Simulation summary

Q: What does GGA-PBEsol give for tetragonal BeZn2CdTe4 (beryllium zinc cadmium telluride) (P-42m, No. 111) (remark: without LO-TO splitting)?
A: The highest optical phonon frequency at Γ is 418 cm⁻¹.

Task: estimate the r2SCAN meta-GGA result for orthorhombic Zn2TiSe2S2 (Fmm2, No. 42) (remark: without LO-TO splitting).
Answer: highest optical phonon frequency at Γ 415 cm⁻¹

Q: What does r2SCAN meta-GGA give for rhombohedral Ba2AuAs (barium gold arsenide) (R-3m, No. 166)?
A: The softest optical mode frequency at q = 0 (negative if unstable) is 53.13 cm⁻¹, the average κL at 300 K is 1.206 W/mK, the κph(300 K) perpendicular to the c axis is 1.306 W/mK, the lattice thermal conductivity in the c direction at 300 K is 1.008 W/mK and the directionally averaged lattice thermal conductivity at 300 K without isotope scattering is 1.207 W/mK.

Q: What does r2SCAN meta-GGA give for Zn2C3 (C2/m) (remark: without LO-TO splitting)?
A: The highest optical phonon frequency at Γ is 1755 cm⁻¹.

Task: estimate the r2SCAN meta-GGA result for trigonal GaAl2N3 (gallium aluminum nitride) (P-3m1, No. 164) (-1% uniaxial deformation along [11-20]).
Answer: average lateral strain 0.183 %

Q: What does r2SCAN meta-GGA give for orthorhombic PbCd2S3 (lead cadmium sulfide) (Imm2, No. 44) (+4.5% uniaxial deformation along [001])?
A: The distance from S to its farthest first-shell neighbor is 2.809 Å and the average lateral strain is -1.958 %.

Q: What does r2SCAN meta-GGA give for rhombohedral CaB2SiO6 (R-3, No. 148) (+2% equibiaxial strain in (11-20), other strain components zero)?
A: The low-frequency dielectric constant is 9.2.

Task: estimate the r2SCAN meta-GGA result for VCu (Pmma).
Answer: atomic volume 12.3 Å3/atom

Q: What does HISS+SOC give for monoclinic ZrTaMoSi6 (zirconium tantalum molybdenum silicide) (P2, No. 3)?
A: The electronic density of states near the Fermi level (within about 0.2 eV) is 0.230 states/eV per atom.

Q: What does GGA-PBEsol give for monoclinic Cd2Sn2AsSb3 (C2, No. 5) (+3% uniaxial deformation along [100])?
A: The softest optical mode frequency at q = 0 (negative if unstable) is 34.59 cm⁻¹.

Q: What does SOGGA give for rhombohedral Ti2N (titanium nitride) (R-3m, No. 166)?
A: The softest optical mode frequency at q = 0 (negative if unstable) is 237.5 cm⁻¹.

Task: estimate the HSE06 hybrid DFT result for La2Zr2O7 (C2/m).
Answer: calculated Eg (direct) 5.739 eV

Q: What does r2SCAN meta-GGA give for GeSi3C4 (P-4m2) (-3% uniaxial strain along [001])?
A: The a is 3.143 Å, the lattice constant c is 8.548 Å, the calculated density is 4.029 g cm⁻³, the average nearest-neighbor distance ⟨dNN⟩ is 1.891 Å, the shortest bond length from Ge to its first coordination sphere is 1.948 Å and the distance from Ge to its farthest first-shell neighbor is 1.948 Å.

Task: estimate the rSCAN result for fluorite-type AuIn2.
Answer: atomic volume 23.6 Å3/atom
In experiments on it, the volume is 22.91 Å³/atom (diffraction).

Q: What does DFT-LDA give for NiCN2 (R-3m)?
A: The maximum site-projected spin moment is 1.114 μB.

Task: estimate the optB86b-vdW result for LiTa2NbO8 (Cm) (remark: doubtful: it includes the strain energy of another functional's geometry).
Answer: energy relative to the composition-weighted average of LiNb3O8 and LiTa3O8 in their Cm forms 9.442 meV per atom

Q: What does HSE06 hybrid DFT give for monoclinic CsSbO2 (C2/c, No. 15)?
A: The average distance between Cs and its 6 nearest neighbours is 3.262 Å.

Task: estimate the GGA-PBEsol result for monoclinic CsLiSnBr4Cl2 (C2, No. 5) (remark: doubtful).
Answer: hole effective mass (harmonic mean over directions) 3.361 m₀

Task: estimate the HSE06 hybrid DFT result for hexagonal TiPdIn intermetallic (P6_3/mmc, No. 194).
Answer: calculated bandgap 0.00 eV

Task: estimate the OFR2 result for tetragonal Sc3Ga intermetallic (I4/mmm, No. 139).
Answer: atomic volume 20.8 Å3/atom

Task: estimate the PET-OMat-S (machine-learned potential) result for B1 MgSe (-1% uniaxial deformation along [111]).
Answer: atomic volume 20.8 Å3/atom

Task: estimate the HSE06 hybrid DFT result for tetragonal Rb6Au4BrCl (I4/mmm, No. 139) (remark: without LO-TO splitting).
Answer: highest optical phonon frequency at Γ 105 cm⁻¹

Q: What does HSE06 hybrid DFT give for Al2GaSb3 (R3)?
A: The calculated Eg (direct) is 1.099 eV.

Q: What does GGA-PBEsol give for tetragonal ZrAuZn intermetallic (I4mm, No. 107)?
A: The E_form is -0.40 eV atom⁻¹.